First-principles data

r2SCAN, against HSE06's band edges predicts that N replacing O in low quartz (silica) has a donor ionisation energy (E_C − E_D) of 6.40 eV, an energy of the defect's acceptor level (E_VBM = 0) of 3.79 eV, a deepest defect level measured from the nearest band edge of 3.79 eV, a defect luminescence band maximum of 2.75 eV and a classical capture barrier of 1.52 eV.
r²SCAN gives Nb6PdRu (110) in Pm-3 an E_surf of 2.8 J m-2.
r²SCAN predicts that HfLu3N4 in Cmmm has a magnetization M of 0.0 μB/atom.
GGA-PBEsol predicts that BaMg4Si3 (101) in P4/mmm has an E_surf of 0.8 J m-2.
HSE gives NaScP2S6 in Fdd2 a calculated E_gap of 3.8 eV.
r²SCAN predicts that Co4Fe7Ga (001) in Cmmm has an E_surf of 2.5 J m-2.
r2SCAN+rVV10 gives AuBr5Cs2 in P4/mmm a density of 4.85 g/cm^3, an energy relative to the most stable decomposition products of 43 meV atom⁻¹, a cohesive energy of 2.74 eV/atom and a density of states at the Fermi energy of 0.31 per eV per atom.
HSE06+D3 predicts that Bi4GeS7 in P-3m1 has a calculated E_gap of 1.1 eV.
r2SCAN, from the Fermi surface predicts that ErNiAl2 in Cmcm has a mean free-carrier plasma frequency ω_pl of 4.01 eV.
a hydrogen-like model (on r2SCAN+rVV10's band mass) gives interstitial H in AsS2Sb2 in C2/m (remark: a hydrogen-like estimate) a deepest defect level measured from the nearest band edge of 0.00 eV and a donor ionisation energy (E_C − E_D) of 0.00 eV.
r2SCANh gives CaMg7O12Zn4 in P3m1 a density of 4.71 g/cm^3 and an energy relative to the most stable decomposition products of 71 meV atom⁻¹.
r²SCAN predicts that a neutral O vacancy in cubic perovskite SrNbO3 in Pm-3m has a ΔM_tot per vacancy of 2.15 μB.
r²SCAN gives C4Ti3V in Cmmm a volume per atom of 10 Å3/atom.
the study of a defect in HSE06 (with r2SCAN's lattice and size correction) predicts that Ru replacing Zn in MgSSeZn in P3m1 has an E_C − E_D (HSE06) of 2.21 eV, a HSE06 defect acceptor level above the VBM of 2.24 eV and a HSE06 energy separation between the deepest defect level and the nearest band edge of 0.87 eV.
r²SCAN gives La2Cu2O5 in Pbam a volume per atom of 12 Å3/atom. When it is measured, the volume is 12.44 Å³/atom (10 K, diffraction).
r²SCAN gives Dy2Ni3Si5 (010) in Ibam (no spin) an E_surf of 1.6 J m-2.